Computed values

Compound  Space group  System  Functional  Volume per atom [Å³/atom]  measured
LaHF  F-43m, #216  at a pressure of 12 GPa  LDA  13.8  -
Al2NP  R3m  -  PBEsol  14.9  -
NiSb2 (nickel diantimonide)  Pnnm, #58  +1.6% biaxial strain parallel to (010)  rev-vdW-DF2  22.7  unstrained NiSb2 (Pnnm): volume 20.95 Å³/atom (diffraction)
TiPtSe4  P2/m, #10  -  r2SCAN+D3(BJ)  21.9  -